According to MACE-MPA-0 (machine-learned potential), CdSnO2 (P4/nmm) (remark: doubtful: it includes the strain energy of another functional's geometry) has an E_form of -1.11 eV per atom.

At the optB88-vdW level, HfTiO4 (P-3m1) (remark: doubtful: it includes the strain energy of another functional's geometry) shows an E_form of -3.35 eV per atom. In the lab, HfTiO4 (orthorhombic alpha-PbO2 type, disordered, Pbcn) shows a formation enthalpy of -2034 kJ/mol, or -3.513 eV/atom (powder, 298 K, oxide-melt solution calorimetry with tabulated oxide enthalpies).

According to PET-OMat-S (machine-learned potential), Ti2Pt2GeSi (P-4m2) has an E_form of -0.91 eV per atom.

At the DFT (PBE) level, TaVS8 (P422) shows an E_form of -0.46 eV per atom.

At the r2SCAN meta-GGA level, InB2PAs2 (P3m1) shows an E_form of 0.06 eV per atom.

According to r2SCAN+D4, BiSbS3 (R3m) has an E_form of -0.38 eV per atom.

According to PET-MAD-S 1.6 (machine-learned potential), Ca2ZnN2 (I4/mmm) has an E_form of -0.89 eV per atom. In experiments on Ca2ZnN2 (I4/mmm), the formation enthalpy is -378.9 kJ/mol (powder, high-temperature oxide melt drop solution calorimetry).

At the DFT (PBE) level, TiNb5C5 (Cm) shows an E_form of -0.75 eV per atom.

According to DFT (PBEsol), InGaAl8As10 (Cm) (remark: doubtful: it includes the strain energy of another functional's geometry) has an E_form of -0.38 eV per atom.

According to DFT (PBEsol), Tl2SnPbI6 (P4/mmm) has an E_form of -0.60 eV per atom.

According to DFT (PBE), Hg2Zn5S6Se (R3m) has an E_form of -0.57 eV per atom.

At the revPBE level, NbCu (R-3m) (remark: doubtful: it includes the strain energy of another functional's geometry) shows an E_form of 0.26 eV per atom.

At the DFT (PBEsol) level, WTi3O8 (Cmmm) (remark: doubtful: it includes the strain energy of another functional's geometry) shows an E_form of -2.81 eV per atom.

According to SevenNet-0 (machine-learned potential), Y2InGaO6 (P-6m2) has an E_form of -2.66 eV per atom.

At the PET-OMat-S (machine-learned potential) level, CuSbTe2 (R3m) shows an E_form of 0.07 eV per atom.

According to DFT (PBEsol), BaFe2HfO6 (R32) has an E_form of -2.13 eV per atom.

At the r2SCAN+rVV10 level, BP (P-6m2) (started as P-6m2) shows an E_form of -0.08 eV per atom. In experiments on BP (cubic, F-43m), the formation enthalpy is -27.6 kcal/mol (298 K).

According to optB88-vdW, NaCu2 (Fd-3m) has an E_form of 0.04 eV per atom.

According to PET-OMat-S (machine-learned potential), PtCu2Al2 (R3m) has an E_form of -0.26 eV per atom.

According to WC, Na2F3 (R-3c) (remark: doubtful: it relaxed to a cell whose proportions differ from the given one's by over 8%) has an E_form of -2.15 eV per atom.

According to PBE+D3(BJ), AgCuSn (I4/mmm) (remark: doubtful: it includes the strain energy of another functional's geometry) has an E_form of 0.09 eV per atom.

According to PBE+D3(BJ), LiAgN2O4 (Cm) has an E_form of -0.64 eV per atom.

According to PET-OMat-S (machine-learned potential), Cu3In5Sn3Sb (Amm2) has an E_form of 0.04 eV per atom.

At the r2SCAN+D3(BJ) level, SnZnO2 (R3m) (remark: doubtful: it includes the strain energy of another functional's geometry) shows an E_form of -1.27 eV per atom.

According to DFT (PBEsol), Ni4Ti3Al (Im-3m) has an E_form of -0.44 eV per atom.

At the rSCAN level, CaGa (Cmcm) (remark: doubtful: it includes the strain energy of another functional's geometry) shows an E_form of -0.53 eV per atom.

According to PET-MAD-S 1.6+D3(BJ) (machine-learned potential), CdZnSSe (P3m1) has an E_form of -0.81 eV per atom.

According to DFT (PBE), VMo3P4 (Pmm2) has an E_form of -0.73 eV per atom.

According to r2SCAN meta-GGA, ScBi2AlO6 (R3) has an E_form of -2.23 eV per atom.

According to MACE-MPA-0 (machine-learned potential), Ba2ZrSnO6 (Fm-3m) has an E_form of -2.88 eV per atom.

At the r2SCAN meta-GGA level, In2SbAlN4 (I-4) shows an E_form of -0.10 eV per atom.

According to PET-OMAD-S (machine-learned potential), Al2NP (R3m) has an E_form of -0.70 eV per atom.